IrSb3 (Im-3) / B3LYP / ΘD: 304 K; vs experimental value: Debye temperature = 303 K (skutterudite)
barium dihydride (No. 62) / PBEsol / ΔEf: -0.56 eV atom⁻¹; vs experimental value: formation enthalpy = -178.7 kJ/mol (single crystal, 298 K)
Au3Ho (No. 59) / r²SCAN+rVV10 / unit-cell parameter a: 4.965 Å / cell length b: 6.062 Å / lattice parameter c: 5.082 Å; vs experimental value: a = 4.966, b = 6.06, c = 5.086 Å (diffraction, on the paper's own axes)
C14 YOs2 (P63/mmc) / HSEsol / unit-cell parameter a: 5.194 Å / lattice parameter c: 8.911 Å; vs experimental value: a = 5.307, c = 8.79 Å (hexagonal Laves C14, MgZn2-type, 300 K, powder XRD)
Ti3SiC2 (P63/mmc) / RPBE / bulk modulus K: 175 GPa; vs experimental value: bulk modulus = 190 GPa
hcp osmium / HSE06+D3 / ΘD: 519 K; vs experimental value: Debye temperature = 500 K (low-temperature value)
LiAlPO5H (No. 2) / PBE0 / εs: 7.0
epsilon-FeSi (P213) / revPBE / Fe spin magnetic moment ms: 0.00 μ_B